Computed values

ZrSiC2 (R3m)
functional: HSE06
calculated largest energy gap near the Fermi level: 1.735 eV
calculated energy of the lowest unoccupied state relative to the highest occupied state: 1.735 eV

SnGe2SeTe2 (P3m1), point defect S(Te) (3-fold site), 1 out of 8
functional: PBE
calculated largest energy gap near the Fermi level: 0.313 eV
calculated energy of the lowest unoccupied state relative to the highest occupied state: 0.313 eV

CrNaSe2 (R-3m)
functional: AM05
calculated largest energy gap near the Fermi level: 0.664 eV
calculated energy of the lowest unoccupied state relative to the highest occupied state: 0.664 eV

cubic ZnKF3, point defect Ga(Zn), 12.5% Ga doping
functional: PBEsol
calculated largest energy gap near the Fermi level: 3.047 eV
calculated energy of the lowest unoccupied state relative to the highest occupied state: 0.000 eV

Al4GaAs5 (I-4)
functional: HSE06@PBE
calculated largest energy gap near the Fermi level: 2.078 eV
calculated energy of the lowest unoccupied state relative to the highest occupied state: 2.078 eV

CaIn2O4 (I41/amd)
functional: PBE
calculated largest energy gap near the Fermi level: 2.120 eV
calculated energy of the lowest unoccupied state relative to the highest occupied state: 2.120 eV
experiment: CaIn2O4 (orthorhombic, Pnma): band gap = 3.88 eV (powder, diffuse reflectance)

InGaP2 (P3m1), neutral P vacancy (site 6 of 6), 36-atom cell
functional: PBE
calculated largest energy gap near the Fermi level: 0.552 eV
calculated energy of the lowest unoccupied state relative to the highest occupied state: 0.000 eV
experiment: undoped InGaP2 (alloy, F-43m): band gap = 1.9 eV (295 K)

MgCdSSe (Pmm2), Te substituting for Se, 1 in 8
functional: HSE06
calculated largest energy gap near the Fermi level: 2.512 eV
calculated energy of the lowest unoccupied state relative to the highest occupied state: 2.512 eV

KBiS2 (R-3m)
functional: HSE06@PBE
calculated largest energy gap near the Fermi level: 2.214 eV
calculated energy of the lowest unoccupied state relative to the highest occupied state: 2.214 eV
experiment: band gap = 1.55 eV (powder, diffuse reflectance)

H2MnO2 (C2/m), Ni substituting for Mn, 1 in 6
functional: rev-vdW-DF2
calculated largest energy gap near the Fermi level: 0.492 eV
calculated energy of the lowest unoccupied state relative to the highest occupied state: 0.492 eV

Ta2O5 (Cmmm), under +1.5% of biaxial strain in the (001) plane
functional: HSE06@PBE
calculated largest energy gap near the Fermi level: 3.932 eV
calculated energy of the lowest unoccupied state relative to the highest occupied state: 3.932 eV
experiment: unstrained Ta2O5 (phase not stated): band gap = 4.0 eV

InYTeSe (R3m)
functional: r²SCAN
calculated largest energy gap near the Fermi level: 0.264 eV
calculated energy of the lowest unoccupied state relative to the highest occupied state: 0.264 eV